r2SCAN+U predicts that Cr8Al7TlSb8O48 in Cmm2, no. 35 has a mean atomic volume of 10.2 Å³ per atom.
r2SCAN meta-GGA predicts that In8Rh15La16C in Imm2, no. 44 has a mean atomic volume of 23.3 Å³ per atom.
HSE06 hybrid DFT gives V3Pb4AgO12 in P-3, no. 147 a mean atomic volume of 16.6 Å³ per atom.
r2SCAN meta-GGA gives Rb2Sr2GeNb2O10 in I4/mmm, no. 139 a mean atomic volume of 13.9 Å³ per atom.
r2SCAN+rVV10 predicts that ordered Hg0.25Zn0.75S in P-43m, no. 215 has a mean atomic volume of 20.8 Å³ per atom.
r2SCAN meta-GGA predicts that Yb2Zr4Nb4C9 in R-3m has a mean atomic volume of 13.3 Å³ per atom.
r2SCAN meta-GGA gives IrCa3N in Cmcm, no. 63 a mean atomic volume of 20.3 Å³ per atom.
r2SCAN meta-GGA gives MnCo3 in Fm-3m a mean atomic volume of 11.5 Å³ per atom.
r2SCAN+rVV10 gives NbAgO3 in R-3, no. 148 a mean atomic volume of 13.3 Å³ per atom. Experiment gives NbAgO3 (Pbcm) a volume of 12.15 Å³/atom (292 K, diffraction).
r2SCAN+rVV10 predicts that TiHfGe2AsTe in P4/nmm, no. 129 has a mean atomic volume of 19.5 Å³ per atom.
HSE06 hybrid DFT predicts that Zn2TaN3 in Cmc21 has a mean atomic volume of 12.7 Å³ per atom.
r2SCAN+rVV10 predicts that Cs2ZrO3 in Cmcm has a mean atomic volume of 25.3 Å³ per atom.
r2SCAN meta-GGA gives In4Cd2Ni21SbN7 in P4/mmm, no. 123 a mean atomic volume of 11.3 Å³ per atom.
DFT (PBEsol) gives Hf3Sc5 in P-6m2, no. 187 a mean atomic volume of 22.5 Å³ per atom.
r2SCAN meta-GGA predicts that ZnGaBr3 in P21/c has a mean atomic volume of 32.5 Å³ per atom.
r2SCAN meta-GGA predicts that Ru3Ge in P6_3/mmc, no. 194 has a mean atomic volume of 13.8 Å³ per atom.